* Nb3B2 (space group P4/mbm, No. 127), phosphorus substitutional on boron, 1 in 12: r²SCAN unit-cell edge length a 6.238 Å, lattice parameter c 3.313 Å, mean separation between the doped site and its nearest neighbour (NN) 2.052 Å, change in average atomic volume 1.685 %
* ScSbSeTe2 (space group R3m, No. 160), under -1% of biaxial strain in the (0001) plane (on the ordered crystal's own axes): GGA-PBEsol (remark: doubtful) density of electronic states g(E) within roughly 0.4 eV on either side of the Fermi level 0.071 states/eV per atom
* BaLa2HfO6, (001)-oriented slab, about 9 Å thick (on the ordered crystal's own axes): GGA-PBE ionisation energy 4.0 eV
* FeOCl-type ZrNI: PBE+D3(BJ) me* 0.41 m_e
* Fe (space group Fm-3m, No. 225), (0 0 1) face, 5.5 Å film: PET-OMat-S (machine-learned potential) E_surf 2.5 J m⁻²; vs expt.: Fe (bcc, Im-3m): mean surface energy = 2.1 J/m²
* rock-salt AgCl (space group Fm-3m), Mg substituting for Ag, 25% Mg: r²SCAN unit-cell edge length a 5.590 Å, average of the 6 shortest interatomic distances from the doping site 2.795 Å, change in average atomic volume 2.654 %
* 1T-TiSe2: PBE+rVV10L density of electronic states g(E) within roughly 0.2 eV on either side of the Fermi level 0.310 states/eV per atom, ⟨vF⟩ 3.868 10⁵ m/s
* orthorhombic GeS (space group Pnma), sheet, 5 layers: HSE06@PBE ionisation energy 5.4 eV; vs expt.: GeS (orthorhombic layered, Pnma): ionisation energy = 5.74 eV (XPS)
* W5Re2 (space group C2/m), (110) surface, 8.6 Å film: GGA-PBEsol density of electronic states g(E) within roughly 0.2 eV on either side of the Fermi level 0.894 states/eV per atom
* SrPbNb2O6 (space group P4/mmm), Bi substituting for Pb, 1 in 4: RPBE density of electronic states g(E) within roughly 0.4 eV on either side of the Fermi level 0.397 states/eV per atom
* wurtzite GaAs (space group P6_3mc, No. 186), (10-10) face, 17.5 Å film: GGA-PBE ionisation energy 4.8 eV; vs expt.: GaAs (F-43m): ionisation energy = 5.56 eV
* LiFeAs (space group P4/nmm, No. 129): GGA-PBE V/N 15 Å^3/atom; vs expt.: volume = 14.94 Å³/atom (100 K, diffraction)